Calculated properties

## trigonal LiTlZrF$_6$ [P312], -3% equibiaxial strain in (0001)
PBEsol0 results
calculated band gap: 7.32 eV

## L12 ZrPt$_3$ [Pm$\bar{3}$m]
optB88-vdW results
remark: without LO-TO splitting
highest zone-center phonon frequency: 166 cm⁻¹

## trigonal Pt$_3$Au$_2$ [P$\bar{3}$m1]
DFT (LDA) results
formation energy: 0.05 eV per atom

## triclinic AgMnInTe$_3$ [P1], -1.5% equibiaxial strain in (100)
DFT-PBEsol results
highest zone-centre vibration of the computed cell: 210.2 cm⁻¹
largest spin moment on one atom: 4.110 μB
energy relative to the unstrained cell: 2.148 meV/atom
mean in-plane stress, positive in tension: -0.718 GPa

## TiAu4 [I4/m], +2.4% biaxial strain in the (110) plane, other dimensions held
DFT-PBEsol results
remark: without LO-TO splitting
highest zone-center phonon frequency: 185 cm⁻¹

## VPd7 [I4/mmm]
PET-OMAD-S (machine-learned potential) results
volume: 14.3 Å³ per atom

## hexagonal HgTe [P6$_3$/mmc]
DFT-r2SCAN results
volume: 28.8 Å³ per atom
lab value: HgTe (F-43m): volume = 33.50 Å³/atom (diffraction)

## monoclinic Sc$_2$Te$_3$ [C2/c]
LAK results
remark: doubtful: it includes the strain energy of another functional's geometry
formation energy: -1.23 eV per atom